First-principles data

HfWC$_{2}$ [P4/mmm, No. 123] by PBE -> average volume per atom 11.3 A^3/atom
Mn$_{2}$RuCo [Pmmm, No. 47], on the lattice of Mn2FeCo by PBE -> DOS within ~0.2 eV of E$_{F}$ 1.645 states/eV per atom, mean Fermi velocity ⟨v$_{F}$⟩ 2.627 10⁵ m/s, near-E$_{F}$ spin polarization 2.12 %, largest atomic spin magnetic moment 1.520 μ_B
C2Cu3Pr [P6/mmm, hexagonal] by PBE -> near-E$_{F}$ spin polarization 71.13 %, largest atomic spin magnetic moment 2.046 μ_B
hexagonal close-packed Ni, +1.6% uniaxial strain along [1-100] by LDA (remark: doubtful) -> mean Fermi velocity ⟨v$_{F}$⟩ 1.959 10⁵ m/s
Ru$_{7}$Si$_{4}$ [P$\bar{6}$m2, No. 187] by MACE-MPA-0 (machine-learned potential) -> lowest optical phonon frequency at Γ (imaginary shown as negative) 55.78 cm⁻¹
W$_{2}$IrNi [Pmm2, No. 25] by PBE -> D$_{calc}$ 17.83 g/cm3, average nearest-neighbour interatomic distance 2.688 Å, lattice parameter along the a axis 2.748 Å, b lattice parameter 4.383 Å, lattice constant c 4.783 Å, mean Ni-site bond distance (CN = 12) 2.724 Å
CuAl$_{5}$ [P$\bar{3}$m1, No. 164], -1.5% uniaxial strain along [0001] by PBEsol -> lowest optical phonon frequency at Γ (imaginary shown as negative) 24.18 cm⁻¹
Sc$_{5}$In$_{2}$N$_{7}$ [C2/m, No. 12], -0.8% biaxial strain in the (010) plane by PBEsol -> average volume per atom 11.4 A^3/atom
AuGaS$_{2}$ [P$\bar{6}$m2, No. 187] by LDA -> DOS within ~0.2 eV of E$_{F}$ 0.303 states/eV per atom
TaGe [F$\bar{4}$3m, No. 216] by AM05 -> calculated band gap 0.00 eV
Zn$_{2}$Cd$_{4}$SeTe$_{5}$ [Pmm2, No. 25], +1.6% biaxial strain in the (010) plane by PBEsol -> calculated band gap 0.46 eV
CsGaF4 [I-4m2] by r²SCAN -> lowest optical phonon frequency at Γ (imaginary shown as negative) -45.34 cm⁻¹, ⟨ε$_{∞}$⟩ 2.010, long-wavelength refractive index n$_{∞}$ averaged over polarisation directions 1.418, refractive index difference n$_{e}$ − n$_{o}$ 0.007
PdNi [Pmmn, No. 59], spins alternating (010) planes by r²SCAN -> largest atomic spin magnetic moment 0.892 μ_B
CdSn$_{2}$O$_{3}$ [C2/m, No. 12], +2.4% uniaxial strain along [010] by PBE -> calculated direct gap E$_{g}$,dir 1.644 eV
hexagonal Na$_{3}$Sb [P6$_{3}$/mmc, No. 194] by vdW-DF-cx -> average volume per atom 29.9 A^3/atom; vs experiment: volume = 29.48 Å³/atom (diffraction)
2H-WSe$_{2}$ [P6$_{3}$/mmc, No. 194] by r2SCAN+rVV10 -> average volume per atom 20.7 A^3/atom; vs experiment: volume = 20.26 Å³/atom (diffraction)
SnZnSe2 [R-3m] by B3LYP (remark: doubtful: the step to a band edge, which was taken from another method's bands, may not hold here) -> calculated direct gap E$_{g}$,dir 1.168 eV
Pb$_{2}$RuTaO$_{6}$ [P4/mmm, No. 123] by PBEsol -> average volume per atom 12.7 A^3/atom
HfZr$_{3}$S$_{8}$ [Pmm2, No. 25] by PBE (remark: doubtful) -> hole effective mass m$_{h}$* harmonically averaged over directions 0.367 m_e
MgGeN$_{2}$ [P3m1, No. 156] by PBEsol+D3(BJ) -> modulus of rigidity (Hill average) 68.12 GPa, Hill-averaged Young's modulus 175.5 GPa, elastic stiffness c11 245.7 GPa, elastic stiffness c12 98.78 GPa, elastic stiffness c13 67.55 GPa, elastic stiffness c33 282.2 GPa
WMo2N3 [P-3m1], +1% uniaxial strain along [0001] by PBEsol -> average volume per atom 9.9 A^3/atom
FePtMn$_{2}$ [F$\bar{4}$3m, No. 216] by PBEsol -> D$_{calc}$ 11.87 g/cm3, average nearest-neighbour interatomic distance 2.540 Å, lattice parameter along the a axis 5.867 Å, mean Mn-site bond distance (CN = 8) 2.540 Å
CdPbS$_{2}$ [R3m, No. 160] by HSE06@PBE -> calculated direct gap E$_{g}$,dir 2.523 eV
Pd$_{2}$ZnBi [Fm$\bar{3}$m, No. 225] by PBE -> formation energy -0.26 eV atom⁻¹